DFT results

HISS run on monoclinic Mg6RhAg (space group No. 12), indium-for-magnesium substitution (In_Mg) (13-fold site), substitution level 1/24 finished: density of states N(E) averaged over approximately EF ± 0.4 eV = 0.252 states/eV per atom
PBEsol run on orthorhombic ZrTa3Ga2 (space group No. 42) finished: ΔHf = -0.33 eV per atom
r2SCAN run on tetragonal TiRu2NiAl2 (space group No. 99), hafnium-for-titanium substitution (Hf_Ti), substitution level 1/4 finished: density of states N(E) averaged over approximately EF ± 0.4 eV = 0.380 states/eV per atom
PBEsol run on orthorhombic ScIn2AlN4 (space group No. 38), titanium-for-scandium substitution (Ti_Sc), substitution level 1/4 finished: substitution energy E_sub = 0.64 eV
Hartree-Fock run on triclinic PbBi3Fe3TiO12 (space group No. 1) (remark: not the ground state) finished: maximum local spin moment = 4.439 μB
Stillinger-Weber (force field) run on rhombohedral ZnSe (space group No. 160) finished: volume = 22.8 Å^3/atom [experiment: ZnSe (F-43m): volume = 22.55 Å³/atom (diffraction)]
HSEsol run on cubic Ta6GaSb (space group No. 200), neutral missing tantalum atom (v_Ta), 32-atom supercell finished: density of states N(E) averaged over approximately EF ± 0.4 eV = 0.678 states/eV per atom
r2SCAN+D3(BJ) run on tetragonal Mg4CuO5 (space group No. 139), antimony-for-copper substitution (Sb_Cu), substitution level 1/5 finished: density of states N(E) averaged over approximately EF ± 0.4 eV = 0.076 states/eV per atom, electron spin polarization in an energy window around EF = -70.77 %, total spin magnetic moment of the cell = 1 μB, maximum local spin moment = 0.195 μB
HSE06 run on monoclinic In8P3As2Sb3 (space group No. 8), carbon-for-phosphorus substitution (C_P) (site 1 of 3), substitution level 1/9 (remark: doubtful: the cell isn't fully relaxed) finished: calculated energy gap between occupied and unoccupied states = 0.000 eV
LDA run on triclinic SbAlTe3 (space group No. 2), (001) slab, 21.5 Å thin film finished: EA = 4.03 eV
sX-LDA run on Si3Ge2Sn (space group Cm), (010) surface, 8.0 Å film, hydrogen-capped finished: EA = 3.52 eV
r2SCAN+D4 run on orthorhombic AlBP2 (space group No. 31), gallium-for-aluminum substitution (Ga_Al), substitution level 1/8 finished: substitution energy E_sub = 0.31 eV
HSE06 run on monoclinic Ca2Pd3Sb2 (space group No. 12), (100) slab, 5.0 Å thin film finished: calculated band gap Eg = 0.00 eV
optB88-vdW run on tetragonal Sc4RuZn (space group No. 123), (101) slab, 12.4 Å thin film (remark: doubtful: it includes the strain energy of another functional's geometry) finished: surface energy γ = 1.74 J/m^2
HSEsol run on orthorhombic LaCrS3 (space group No. 62) finished: maximum local spin moment = 2.976 μB
HSE06 run on triclinic Li3AgCd2Ge2Se6Te2 (space group No. 1) finished: avg. distance from Ag to its 4 NNs = 2.675 Å
HSE06 run on Ti3Nb2 (space group I4/mmm), (001) surface, 7.3 Å film finished: density of states N(E) averaged over approximately EF ± 0.2 eV = 1.503 states/eV per atom
PBEsol run on monoclinic Cs4RuO4 (space group No. 12), (010) slab, 9.9 Å thin film finished: magnetic moment = 0.22 μB per atom
PBEsol run on InCdGaF6 (space group P312), O substituting for F, 1 in 18 (remark: doubtful: the result may have an error that comes from the set-up or the analysis) finished: maximum local spin moment = 0.166 μB
PBEsol run on tetragonal CaAu4Ag2 (space group No. 139) (remark: without LO-TO splitting) finished: ω_max(Γ) = 224 cm^-1
vdW-DF-cx run on SnAl4O7 (space group Pmn21), Bi substituting for Sn, 1 in 4 (remark: doubtful: differences from other cells or methods may come from unequal k-meshes, smearings or other settings) finished: maximum local spin moment = 0.601 μB
r2SCAN run on α-NiS (space group No. 194) finished: calculated band gap Eg = 0.00 eV [experiment: band gap = 0.15 eV (hexagonal NiAs-type, low-temperature phase, single crystal, optical reflectivity)]
HSE03 run on orthorhombic Pd6CuAl2 (space group No. 69), (001) slab, 12.1 Å thin film finished: work function = 4.70 eV
PET-OMat-S (machine-learned potential) run on hexagonal Sc3ZnGa3Ge2 (space group No. 189) finished: Hill-averaged shear modulus GH = 34.04 GPa, VRH Young's modulus = 89.09 GPa, elastic stiffness c11 = 125.6 GPa, elastic stiffness c12 = 73.02 GPa, elastic stiffness c13 = 38.60 GPa, elastic stiffness c33 = 146.5 GPa